VSnS4 in C2/m / r²SCAN+rVV10 / magnetic moment 0.17 Bohr magnetons per atom
Cu3Co7 in Amm2, point defect Ni_Co (site 6 of 7), 14.3% Ni-doped / GGA-PBE / DOS within ~0.4 eV of E_F 0.904 states/eV per atom / electron spin polarization in an energy window around E_F -59.13 % / net μ_spin per cell 10.08 Bohr magnetons / maximum local spin moment 1.624 Bohr magnetons
Pd6FeMn in Fm-3m, neutral point defect Pd_Mn, periodic cell with 32 atoms / r²SCAN / DOS within ~0.4 eV of E_F 0.734 states/eV per atom / electron spin polarization in an energy window around E_F -40.00 % / net μ_spin per cell 33.77 Bohr magnetons / maximum local spin moment 4.162 Bohr magnetons
Al2GaIn5N8 in Cm, point defect Ge_In (site 4 of 5), 20% Ge-doped / r²SCAN+D3(BJ) / theoretical largest energy gap near the Fermi level 0.796 eV / theoretical energy of the lowest unoccupied state relative to the highest occupied state 0.000 eV
ZnMgSe2, thin film exposing the (11-20) face, ~8 Å thick ({110} of the parent cubic lattice) / GGA-PBEsol / VBM depth below vacuum 5.98 eV
Ga2Al2PSb3 in P-4m2 / PET-OMAD-S (machine-learned potential) / volume per atom 26.5 Å³ per atom
Ag2Se in P212121 / PET-MAD-S 1.6 (machine-learned potential) / volume per atom 20.1 Å³ per atom; vs measured: volume 19.86 Å³/atom (290 K, diffraction)
CdCl2-type CoCl2, isolated sheet, 3-layer-thick film / rev-vdW-DF2 / maximum local spin moment 2.482 Bohr magnetons
PbSnSe2 in P4/mmm / LDA / volume per atom 26.3 Å³ per atom
rock-salt AgCl in Fm-3m, (001) surface, 14.0 Å film / r²SCAN / VBM depth below vacuum 5.71 eV; vs measured: AgCl (Fm-3m): ionisation energy 6 eV (photoemission threshold)
NbRu2Ir in P4/mmm / GGA-PBEsol / lattice constant a 3.863 Å / unit-cell edge length c 3.854 Å
Nb2O5 in Cm / r²SCAN / ΔE_f -2.89 eV per atom; vs measured: Nb2O5 (α, P2/m): formation enthalpy -1899.5 kJ/mol (298 K)